First-principles data

Within PET-OMat-S (machine-learned potential), Fe2Ni3Ag intermetallic in P4/mmm is found to have an average volume per atom of 12.3 Å³ per atom.
YbOCl in R-3m (at 4 GPa) was studied in r²SCAN+D3(BJ), where its lowest Γ-point phonon frequency excluding acoustic modes (imaginary reported as negative) equals 82.40 cm-1.
Within PBEsol, TaNb2Os3Rh6 intermetallic in C2/m is found to have an average volume per atom of 14.4 Å³ per atom.
Within r²SCAN, Ba2Zn4AlGaSn2 in Amm2 is found to have a density of states within about 0.4 eV of the Fermi energy of 0.328 states/eV per atom, a maximum phonon frequency at Γ (simulation cell) of 256.0 cm-1 and an enthalpy of mixing ΔH_mix from the I4mm end members BaZn2AlSn and BaZn2GaSn of 0.974 meV/atom.
the rubidium copper vanadium sulfide RbCu2VS4 in Ama2 was studied in HSE06 (remark: without LO-TO splitting), where its highest optical phonon frequency at Γ equals 495 cm-1.
Within PBEsol+SOC, YMn2Si2 in I4/mmm (on the lattice of ScMn2Si2) is found to have a net magnetic moment μ of 0.64 μB/atom.
Mg2BC2 in I4/mmm was studied in PET-OMat-S (machine-learned potential), where its average volume per atom equals 11.7 Å³ per atom.
β-GaSe (-0.75% uniaxial strain along [1-100]) was studied in CAM-B3LYP, where its calculated VBM–CBM gap equals 4.44 eV. When unstrained GaSe (P63/mmc) is measured, the band gap is 2.0 eV.
the yttrium scandium nitride YSc5N6 in P-3m1 was studied in HSE06, where its calculated lowest direct bandgap equals 1.849 eV.
Within HSE12s, MgNi2Al intermetallic in P4/mmm is found to have an incompressibility of 120 GPa.
Sr2PdAgN in P4/mmm was studied in mBEEF, where its density of states within about 0.2 eV of the Fermi energy equals 0.490 states/eV per atom.
RhNiCu intermetallic in P3m1 was studied in HSE06, where its formation energy from the elements equals -0.06 eV per atom.
Within r²SCAN, the cadmium telluride CdTe (+3% uniaxial strain along [001], other dimensions held) is found to have an average nearest-neighbor distance ⟨dNN⟩ of 2.869 Å, a shortest center-to-vertex distance in the Te coordination polyhedron of 2.869 Å and a maximum distance from Te to its first-shell neighbors of 2.869 Å.
the zirconium nitride Zr2N in P-3m1 was studied in HSE06, where its average volume per atom equals 16.3 Å³ per atom.
Within WC, the vanadium silver copper carbide V4AgCuC2 in P-6m2 is found to have a density of states within about 0.2 eV of the Fermi energy of 0.722 states/eV per atom.
Within SevenNet-l3i5 (machine-learned potential), Au2In2BiSb in R3m is found to have a formation energy from the elements of -0.12 eV per atom.